First-principles data

Within G0W0@r2SCAN, before the exciton, Zn14As2S17 (No. 8) is found to have a calculated band gap by G0W0, before the exciton of 2.65 eV. Within r²SCAN, rhombohedral Cr2S3 is found to have a density of 3.86 g/cm³, an energy above competing phases of -55 meV/atom and a cohesive energy of 4.21 eV/atom. In the lab, Cr2S3 (R-3) shows a density of 3.77 g/cm³ (rhombohedral). In the lab, Cr2S3 (phase not stated) shows a cohesive energy of 4.05 eV per atom (heats of formation). Within r2SCAN, static, by perturbation theory, RbCd(NO2)3 (No. 146) is found to have a static d for like polarisations in the best direction of 7.31 pm/V and a powder's static d of 4.59 pm/V. Within r2SCAN+rVV10, Sr2(CN2)F2 (No. 164) is found to have a density of 3.62 g/cm³, an energy above competing phases of 9 meV/atom and a cohesive energy of 5.69 eV/atom. Within r²SCAN, Ba3Au2Sc2O5 (I4/mmm) is found to have a density of 7.20 g/cm³, an energy above competing phases of 26 meV/atom and a cohesive energy of 5.69 eV/atom. Within r2SCAN+rVV10, BiNbO2Cl4 (No. 6) is found to have a holes' distance to the next band at their edge of 1.11 eV and a holes' least distance to the next band, among the states near their edge of 0.99 eV. Ba2SnSbO6 (No. 225) was studied in r2SCAN, from the optical spectrum, where its plasma energy of the free electrons equals 3.66 eV. Within r²SCAN, PrOs2 (No. 227) (remark: 4f moments left out) is found to have a net moment of 0.0 μB per atom. In the lab, PrOs2 (P63/mmc) shows a saturation moment per atom of 0.487 μB. BaLaCuS3 (No. 63) was studied in HSE06, where its calculated least direct gap equals 2.49 eV. Sc4CI5 (No. 12) was studied in r²SCAN, where its least plasma energy over polarisations equals 0.30 eV, its share of sunlight that a flat surface absorbs equals 75 %, its plasmonic quality −ε1/ε2 at 633 nm equals 0.00, its reflectance at 633 nm equals 19 %, its transmittance of daylight through a film 10 nm thick equals 72 % and its contrast of the reflectance between polarisations at 633 nm equals 14 points. Within HSE06, Cd2P3Cl (C2/c) is found to have a calculated least direct gap of 2.37 eV, a density of 4.27 g/cm³ and an energy above competing phases of 9 meV/atom. Within Boltzmann equation in PET-MAD, on a structure that the potential relaxed and DFT didn't, Na2CoRhO4 (No. 166) (temperature: 300, grain: 20) is found to have a mean lattice thermal conductivity at 300 K by the Boltzmann equation in a learned potential of 28.11 W/(m K), a lattice thermal conductivity in its best direction at 300 K by the Boltzmann equation in a learned potential of 38.94 W/(m K), a lattice thermal conductivity in its worst direction at 300 K by the Boltzmann equation in a learned potential of 6.44 W/(m K), a ratio of the best direction's lattice thermal conductivity to the worst's at 300 K by the Boltzmann equation in a learned potential of 6.05, a mean lattice thermal conductivity with one isotope of each element at 300 K by the Boltzmann equation in a learned potential of 28.12 W/(m K) and a mean width of the phonons, as a share of their frequency, at 300 K by the Boltzmann equation in a learned potential of 1.0 %. TcPt2 (No. 139) was studied in r²SCAN, where its volume equals 15 Å³ per atom. SnS (No. 198) was studied in r²SCAN, where its volume equals 28 Å³ per atom. When SnS (Pnma) is measured, the volume is 24.19 Å³/atom (diffraction). Within r²SCAN, Ba2HoTaO6 (No. 87) is found to have a volume of 15 Å³ per atom. AgScS2 (No. 166) was studied in r²SCAN, where its density equals 4.63 g/cm³, its energy above competing phases equals 29 meV/atom and its cohesive energy equals 4.59 eV/atom. Within HSE06, of the electrons alone, at long wavelengths, NaN3 (C2/m) is found to have a birefringence of 0.406 and a refractive index of 1.496. Experimentally, NaN3 (R-3m) has a size of the birefringence of 0.36 (at 589 nm) and a refractive index of 1.52 (along c). Within rev-vdW-DF2, matlockite-type PbIF is found to have an energy of formation of -1.6 eV per atom. Sr4Bi3Te (No. 221) was studied in r2SCAN, from the optical spectrum, where its plasma energy of the free electrons equals 2.64 eV. Within time-dependent LDA, MnIrS4 (No. 14) is found to have a main peak of electron energy loss by TDDFT of 25.3 eV. Within GGA-PBEsol, Hf3Zr3TcSb2 (No. 189) is found to have a volume of 21 Å³ per atom. Hg2TaOF5 (No. 2) was studied in HSE06, where its calculated least direct gap equals 4.27 eV. Within GGA-PBEsol, CaPd2Al2 (No. 129) (wavelength: 633, thickness: 10) is found to have a yellowness b* of 13, a chroma C* of 14, a share of sunlight that a flat surface absorbs of 25 %, a transmittance of daylight through a film 10 nm thick of 43 %, a width of the hyperbolic range of photon energy of 0.00 eV and a contrast of the reflectance between polarisations at 633 nm of 15 points. Within HSE06, KSnGeH (P3m1) is found to have an energy of formation of -0.2 eV per atom.